At the DFT (PBE) level, vacancy-ordered double perovskite cesium hexachloromolybdate(IV) (Fm-3m) shows a volume of 33.2 Å³/atom. Measurements on it find a volume of 29.58 Å³/atom (293 K, diffraction). At the MS2 level, the (100) surface of NaAlGe (P4/nmm) (10.5 Å film) shows a density of states within about 0.2 eV of the Fermi level of 0.175 states/eV per atom. According to HSE06@PBE, carobbiite (potassium fluoride) has a calculated smallest direct gap of 8.422 eV. When it is measured, the band gap is 10.9 eV. At the PBE+SOC level, a two-dimensional structure of CdO3P shows an electron affinity of 6.05 eV. According to DFT (PBEsol), a (11-20) slab of ordered Hg0.4Zn0.6S (thickness: approx. 8 Å, indexing: ordered cell) has a calculated smallest direct gap of 1.502 eV. At the DFT (r2SCAN) level, Ge2Si2TiW (F222) shows a density of states within about 0.2 eV of the Fermi level of 0.346 states/eV per atom. According to PET-OMat-S (machine-learned potential), hafnium replacing indium in InRu (Pm-3m) (substitution level 1/16) has a substitution energy of -2.51 eV. According to SevenNet-0 (machine-learned potential), a neutral Ru-on-Ni antisite in RuPd2NiGe2 (P-4m2) (24-atom cell, from the pure elements) has a defect formation energy of 0.53 eV. According to DFT (PBEsol), the (11-20) NiSn2Zn surface (P-3m1) (t_film = 6.2 Å) has a density of states within about 0.2 eV of the Fermi level of 0.585 states/eV per atom. At the r2SCAN+rVV10 level, silicon replacing phosphorus (site 5 of 5) in AsB6P5 (Cm) (6.67% Si substitution) shows a calculated widest gap near the Fermi level of 1.195 eV and a calculated gap between filled and empty levels of 0.000 eV. At the DFT (PBE) level, neutral tin on the silver site in AgLi2Sn (Fm-3m) (supercell of 32 atoms) shows a density of states within about 0.4 eV of the Fermi level of 0.338 states/eV per atom. At the DFT (PBE) level, the (11-20) AlAsInP surface (R3m) (t_film = 4.1 Å) shows a surface energy of 0.45 J/m2. According to AM05, Nb substituting for W (6-fold site) in CdZnW2O8 (P2) (1 in 4) (remark: doubtful: it includes the strain energy of another functional's geometry) has a substitution energy of 0.41 eV. At the DFT (PBE) level, silicon replacing aluminum (next to 6 Al, 2 Cu and 3 Ni) in Al3CuNi (P3m1) (substitution level 1/18) shows a substitution energy of 0.52 eV. According to DFT (PBEsol), neutral titanium on the vanadium site (site 1 of 2) in O8TiV3 (Cmmm) (supercell of 24 atoms) has a mean outward shift of the defect site's first shell of neighbours of 0.031 Å and a largest shift of a host atom of 0.075 Å. At the DFT (PBE) level, NiRu3Y2 (R-3m) shows a density of states within about 0.4 eV of the Fermi level of 0.860 states/eV per atom. At the DFT (r2SCAN) level, S substituting for P (9-fold site) in PdCuP (P-62m) (16.7% S) shows a density of states within about 0.4 eV of the Fermi level of 0.405 states/eV per atom. According to DFT (PBEsol), chlorine replacing selenium in S2Se2SiSn (C2) (25% Cl substitution) has a calculated widest gap near the Fermi level of 0.784 eV and a calculated gap between filled and empty levels of 0.020 eV. According to MACE-MPA-0 (machine-learned potential), C2HfTa (P4/mmm) has a volume of 11.8 Å³/atom. At the SevenNet-l3i5 (machine-learned potential) level, CSTl2V (P-6m2) shows a volume of 19.1 Å³/atom. According to DFT (r2SCAN), gold replacing nickel in nickel cobalt sulfide (I4_1/amd) (substitution level 1/4) (remark: doubtful: it includes the strain energy of another functional's geometry) has a substitution energy of 1.32 eV. At the PET-OMat-S (machine-learned potential) level, the (110) tetragonal zircon bismuth vanadate surface (I4_1/amd) (t_film = 10.5 Å) shows a surface energy of 0.47 J/m2. At the SevenNet-l3i5 (machine-learned potential) level, HfN2Nb (P4/mmm) shows a highest zone-centre vibration of the computed cell of 499.3 cm⁻¹. According to MACE-MPA-0 (machine-learned potential), CN2Nb2Ti (P-3m1) (remark: without LO-TO splitting) has a top optical phonon of 506 cm-1. At the DFT (PBE) level, InN4ScY2 (R-3m) shows a mean electron mass of 0.40 m_e. At the MACE-MPA-0 (machine-learned potential) level, Cd3Mg3SeTe5 (P3m1) shows an energy of formation of -0.73 eV/atom. At the revPBE level, the (110) surface of Pb2SSe (P4/mmm) (12.2 Å film) shows a calculated smallest direct gap of 1.272 eV. In the lab, bulk PbS0.5Se0.5 (alloy, Fm-3m) shows a band gap of 0.33 eV (300 K). According to DFT (PBEsol), the (010) surface of YScInN3 (Imm2) (4.7 Å film) has an ionization energy of 3.87 eV. At the MEAM (force field) level, the (10-10) dhcp palladium surface (t_film = 9.5 Å) shows a surface energy of 1.47 J/m2. Experiment gives Pd (fcc, Fm-3m) a mean surface energy of 2.1 J/m². At the DFT (LDA) level, the (100) AsGa3Sb2 surface (I-4m2) (t_film = 8.5 Å) shows an electron affinity of 4.38 eV. According to DFT (PBEsol), NiAuAg6In4 (Cm) has an energy of formation of -0.05 eV/atom. According to DFT (PBEsol), NaSb (P21/c) has a lattice constant a of 6.697 Å, a lattice constant b of 6.328 Å, a lattice constant c of 12.34 Å, a density of 4.139 g/cm³, a mean distance to the nearest neighbour of 3.035 Å and a β of the conventional cell of 117.3 °. Measurements on NaSb (P21/c) find a = 6.8, b = 6.34, c = 12.48 Å (experimental cell quoted from Crystal Structures 1, on the paper's own axes) and a density of 4.03 g/cm³ (X-ray).